Computed values

formula & symmetry & system & measured & method & result \\
\hline
Sr3WO6 & Cc & - & - & a switching path (energies and Berry phases in r2SCAN) & ideal switching field 111.3 MV/cm \\
Ga$_2$ZnLiNaTe$_5$ & No. 19 & - & - & HSE & calculated band gap 1.85 eV \\
SnCd$_{14}$Te$_{16}$ & No. 111 & - & - & r2SCAN+rVV10 & volume 34.9 Å³ per atom \\
zinc orthovanadate (Zn$_3$V$_2$O$_8$) & No. 212 & - & Zn3V2O8 (Cmce): band gap = 2.96 eV (powder, UV-vis absorption edge with integrating sphere) & HSE & calculated least direct gap 4.34 eV \\
nickel nitrate (Ni(NO$_3$)$_2$) & No. 14 & - & - & r2SCAN+U & calculated band gap 3.33 eV \\
ZnMo$_2$Ti$_2$C$_3$ & No. 194 & - & - & r²SCAN & volume 11.6 Å³ per atom \\
silver indium tungstate (AgInW$_2$O$_8$) & No. 13 & (010) face, slab: large & - & the study of adsorption in HSE06 (starting from r2SCAN's structures) & adsorption energy of CO by HSE06 -0.43 eV \\
Be$_5$Ru (111) & No. 216 & - & - & r²SCAN & adsorption energy of whole CH4 in r2SCAN -0.06 eV \\
Nb$_7$CuS$_{16}$ & No. 13 & - & - & r2SCAN+rVV10 & energy of formation -1.06 eV per atom \\
AlBiBa$_2$O$_6$ & No. 225 & - & - & r²SCAN & energy of formation -2.45 eV per atom \\
K$_8$Sn$_4$As$_8$O$_{31}$ & No. 143 & treated as non-magnetic & - & r²SCAN & density 3.66 g/cm³; cohesive energy 4.29 eV/atom \\
Sc$_4$MnMgSe$_8$ & No. 216 & - & - & r²SCAN & density 4.27 g/cm³; energy above competing phases 0 meV/atom; cohesive energy 4.70 eV/atom \\
L10 CuAu & P4/mmm & (100) surface & - & r²SCAN & surface energy 1.29 J/m² \\
Ti$_3$AlZn$_3$LaO$_{12}$ & No. 148 & - & - & r²SCAN & volume 10.5 Å³ per atom \\
Nb$_3$BiLa$_{12}$O$_{28}$ & No. 6 & - & - & HSE & volume 15.2 Å³ per atom \\
AuMo$_4$N$_2$ & No. 194 & - & - & r²SCAN & energy of formation -0.22 eV per atom \\